[PBEsol] Mg3ZnO4 [Cmmm]: density ρ = 4.450 g/cc, mean nearest-neighbour distance = 2.101 Å
[PBE] nonacobalt octasulfide (Co9S8) [Fm-3m], +1.5% biaxial strain parallel to (001): density ρ = 5.466 g/cc, mean nearest-neighbour distance = 2.153 Å, shortest S–neighbor distance in the first coordination shell = 2.110 Å, maximum first-shell bond length around sulfur = 2.396 Å, relative change in the (001) interplanar spacing = -1.073 % [experimental value: unstrained Co9S8 (cobalt pentlandite, Fm-3m): density 5.22 g/cm³ (from X-ray cell, natural mineral)]
[PBE] Co1 Mn1 O6 Sr2 [Fm-3m], uniaxial strain ε = -1.6% along [110]: density ρ = 5.661 g/cc, mean nearest-neighbour distance = 2.066 Å, shortest O–neighbor distance in the first coordination shell = 1.909 Å, maximum first-shell bond length around oxygen = 1.947 Å, average strain perpendicular to the loading direction = 0.415 %
[PBEsol] NaCl-type sodium hydride: density ρ = 1.445 g/cc, mean nearest-neighbour distance = 2.398 Å, unit-cell edge length a = 4.796 Å, average distance from the Na site to its 6 nearest neighbors = 2.398 Å [experimental value: density 1.37 g/cm³ (halite type), a = 4.881 Å (powder, 300 K)]